Simulation summary

| Compound | Space group | Case | Theory | Remark | Result | expt. |
|---|---|---|---|---|---|---|
| SnHgZn2S4 | I-42m | -3% biaxial strain in the (001) plane | TASK | - | theoretical Eg^dir 2.037 eV | - |
| trigonal GeSb4Se7 | P-3m1, #164 | +0.5% uniaxial strain parallel to [1-100] | r2SCAN+rVV10 | - | cell parameter a 4.033 Å; unit-cell parameter c 22.49 Å; crystallographic density Dx 5.849 g/cm3; mean distance to the closest neighbouring atom 2.812 Å; distance from selenium to the closest atom in its first coordination shell 2.788 Å; longest Se–neighbour distance in the first coordination sphere 2.999 Å | - |
| trigonal Mg3Zn3Se4Te2 | P3m1, #156 | - | r2SCAN meta-GGA | - | conduction-band effective mass 0.20 mₑ | - |
| ScCrC2 | P4/nmm | - | DFT (PBEsol) | - | crystallographic density Dx 4.927 g/cm3; mean distance to the closest neighbouring atom 1.781 Å; cell parameter a 3.268 Å; unit-cell parameter c 7.635 Å; ⟨d⟩ from the Cr site to its 4 NNs 2.116 Å | - |
| monoclinic Zn2P2O7 (zinc pyrophosphate) | P2_1/c, #14 | - | PBEsol+U | - | conduction-band effective mass 0.41 mₑ | - |
| orthorhombic BaCr2O5 | Pmmn, #59 | - | r2SCAN meta-GGA | - | theoretical Eg^dir 1.012 eV | - |
| HfTiGe2O8 | I-4 | -0.8% biaxial strain in the (001) plane | DFT (PBEsol) | - | lowest photon energy hν with α ≥ 10 μm⁻¹ 2.873 eV; reflectance at 589 nm 19.11 %; index of refraction n for 589 nm light 2.553; imaginary part of the refractive index at 589 nm 0.000; index of refraction n for 193 nm light 2.239; imaginary part of the refractive index at 193 nm 1.260 | - |
| orthorhombic GeSiO4 | Cmmm, #65 | at the lattice parameters of SnSiO4 | SCAN | - | theoretical Eg^dir 1.783 eV | - |
| orthorhombic LaCrO3 (lanthanum chromite) | Imma, #74 | - | r2SCAN meta-GGA | doubtful | conduction-band effective mass 0.89 mₑ | - |
| orthorhombic Ti2Pd3 | Cmcm, #63 | - | HSE06 hybrid DFT | - | formation energy from the elements -0.73 eV per atom | - |
| monoclinic InGaAl8As4P6 | Pm, #6 | - | PET-OMAD-S (machine-learned potential) | - | V/N 21.8 Å³ per atom | - |
| CaF2 | P42/mnm | - | MACE-MPA-0 (machine-learned potential) | - | V/N 16.6 Å³ per atom | CaF2 (Fm-3m): volume 13.59 Å³/atom (diffraction) |
| Ti3MoGe2 | P-3m1 | - | HSE06 hybrid DFT | - | theoretical E_gap 0.00 eV | - |
| Sn2TiSe5Te | P3m1 | - | r2SCAN+rVV10 | - | density of states within about 0.2 eV of the Fermi energy 0.210 states/eV per atom | - |
| triclinic C20H18F2N2O4 | P-1, #2 | at 0.5 GPa | r2SCAN+D3(BJ) | without LO-TO splitting | highest Γ-point phonon frequency 3262 1/cm | - |
| PdPtSe4 | Pca21 | - | DFT (PBEsol) | - | theoretical E_gap 0.00 eV | - |
| tetragonal K2MoOCl5 (potassium oxopentachloromolybdate(V)) | I4mm, #107 | - | WC | doubtful: it includes the strain energy of another functional's geometry | formation energy from the elements -1.74 eV per atom | - |
| cubic Ta6PdPt | Pm-3, #200 | - | DFT (PBEsol) | - | density of states within about 0.2 eV of the Fermi energy 1.048 states/eV per atom | - |
| LiTaRhTl | F-43m | - | BLYP | - | B0 123 GPa | - |
| TaWNb2Si4Sb4 | I4mm | - | vdW-DF2 | - | V/N 20.3 Å³ per atom | - |
| rhombohedral BaNiCl6 | R-3m, #166 | - | DFT (PBEsol) | - | index of refraction n for 589 nm light 1.520; index of refraction n for 193 nm light 2.182; imaginary part of the refractive index at 193 nm 0.436 | - |
| monoclinic Ni5InCu4Bi2 | Cm, #8 | - | MACE-MPA-0 (machine-learned potential) | - | formation energy from the elements 0.09 eV per atom | - |
| CaMnSb2 | P4/nmm | +3% biaxial strain in the (001) plane | DFT-LDA | - | theoretical E_gap 0.00 eV | - |
| trigonal Pb5SnS3Te3 | P3m1, #156 | - | r2SCANh | - | theoretical Eg^dir 0.957 eV; median of the energy distribution of optical transitions 2.823 eV | - |